| crystal | space group | system | theory | result | experimental value |
|---|---|---|---|---|---|
| Cs3Bi2I6Cl3 | #164 | cell and ions relaxed in r2SCAN+rVV10 | QSGW with the vertex | calculated smallest direct band-gap energy E_g,dir 3.76 eV | band gap 2.07 eV |
| rhombohedral neodymium aluminate | - | - | BLYP | cell volume per atom 11.2 A^3/atom | volume 10.69 Å³/atom (diffraction) |
| barium zinc oxysulfide | #63 | - | revTPSS | calculated smallest direct band-gap energy E_g,dir 2.47 eV | - |
| KInS2 | #15 | - | hybrid DFT (HSE06) | lattice constant a 11.115 Å; b 11.113 Å; cell parameter along the c axis 15.144 Å; β 100.92 deg | - |
| USi2 | I41/amd | - | r2SCAN+rVV10, corrected for spin-orbit coupling | E_form -0.42 eV/atom | formation enthalpy -128.1 kJ/mol, or -0.4425 eV/atom (tellurium reaction calorimetry) |
| defect chalcopyrite mercury thiogallate | - | - | HSE06, corrected for spin-orbit coupling | calculated bandgap energy 2.63 eV | band gap 2.79 eV (indirect) |
| Heusler Ni2HfAl | #225 | - | revPBE | net spin moment 0.00 μB/atom | - |
| tetragonal zinc phosphide | - | - | r2SCAN+D3 | v_L 5.25 km s⁻¹; shear wave velocity 2.91 km s⁻¹; Debye temp. 367 K | longitudinal speed of sound 5181 m/s (polycrystal, ultrasonic), transverse speed of sound 2501 m/s, or 2.501 km/s (polycrystal, ultrasonic), Debye temperature 320 K (tetragonal) |
| ZnCo2O4 | Fd-3m | - | DFT (PBE) | lattice constant a 8.158 Å | a = 8.124 Å (spinel) |
| dysprosium gallium garnet | #230 | - | PBE0 | E_form -2.70 eV/atom | - |
| crocoite (lead chromate) | - | - | optB88-vdW | C33 79.9 GPa; C44 25.5 GPa; C66 17.2 GPa | - |
| perovskite sodium manganese trifluoride | - | - | LAK | calculated smallest direct band-gap energy E_g,dir 3.25 eV | - |